Computed values

At the HSE06+BSE level, GaAl₂N₃ (space group Imm2) (+0.75% uniaxial strain along [001]) shows a refractive index at 589 nm with excitons of 2.329. In experiments on GaAl2N3 (alloy, P63mc), the refractive index is 2.211 (film, along c, prism coupling at 632.8 nm). According to G0W0+BSE, ilmenite ZnSnO₃ has a refractive index at 589 nm with excitons of 2.119. At the HSE06+BSE level, 2H delafossite AgAlO₂ (+3.38% shear strain between [11-20] and [0001]) shows a refractive index at 589 nm with excitons of 2.478. At the HSE06+BSE level, CaHOBr (space group P63mc) shows a refractive index at 589 nm with excitons of 1.955. According to HSE06+BSE, 4H-SiC (+3% shear strain between [0001] and [1-100]) has a refractive index at 589 nm with excitons of 2.662. Experimentally, unstrained SiC (4H, P63mc) has a refractive index of 2.698 (at 498 nm). According to HSE06+BSE, MgInAlO4 (space group R3m) has a refractive index at 589 nm with excitons of 1.896. According to HSE06+BSE, Rb2KTlBr4 (space group P2/m) has a refractive index at 589 nm with excitons of 1.999. At the G0W0+BSE level, MgGaAlSeSTe₂ (space group P1) (+1.5% biaxial strain in the (010) plane, other dimensions held) shows a refractive index at 589 nm with excitons of 2.708. According to HSE06+BSE, BaSrAl₂Ga₂O₈ (space group P-3) (+0.5% biaxial strain in the (0001) plane) has a refractive index at 589 nm with excitons of 1.855. At the HSE06+BSE level, CaGeI₄ (space group C2/m) shows a refractive index at 589 nm with excitons of 2.761. According to HSE06+BSE, RbBeCl₃ (space group Cmc2₁) (+0.8% uniaxial strain along [001]) has a refractive index at 589 nm with excitons of 1.753. According to HSE06+BSE, Li₃AgIn₂Cl₆ (space group C2) has a refractive index at 589 nm with excitons of 2.283. According to HSE06+BSE, wurtzite MgTe (space group P6₃mc) has a refractive index at 589 nm with excitons of 2.743. At the G0W0+BSE level, MgZn3Se4 (space group P-4m2) (on the lattice of MgZn3S4) shows a refractive index at 589 nm with excitons of 2.536. At the HSE06+BSE level, Zn₂GaAl₃O₈ (space group R-3m) (+2.4% biaxial strain in the (0001) plane, other dimensions held) shows a refractive index at 589 nm with excitons of 1.912. According to HSE06+BSE, Ba₂ScO₃Cl (space group P4/nmm) has a refractive index at 589 nm with excitons of 2.056. According to HSE06+BSE, HfPtSi (space group F-43m) (at 5 GPa) has a refractive index at 589 nm with excitons of 4.425. According to G0W0+BSE, KSnFI₂ (space group P2₁/m) has a refractive index at 589 nm with excitons of 2.389. According to G0W0+BSE, MgY2GeN4 (space group I-42m) has a refractive index at 589 nm with excitons of 2.516. According to HSE06+BSE, rocksalt MgSe (space group Fm-3m) (+1.2% uniaxial strain along [001]) has a refractive index at 589 nm with excitons of 2.794. In experiments on unstrained MgSe (rock salt, Fm-3m), the refractive index is 2.44 (at 589 nm). According to HSE06+BSE, LiAgB₂S₄ (space group I-4) has a refractive index at 589 nm with excitons of 2.664. According to HSE06+BSE, Li₂CaOS (space group P4/mmm) has a refractive index at 589 nm with excitons of 2.236. At the HSE06+BSE level, YGa₄AlN₆ (space group P3m1) shows a refractive index at 589 nm with excitons of 2.508. According to HSE06+BSE, InAl2N3 (space group P-3m1) (+1.6% uniaxial strain along [11-20]) has a refractive index at 589 nm with excitons of 2.521.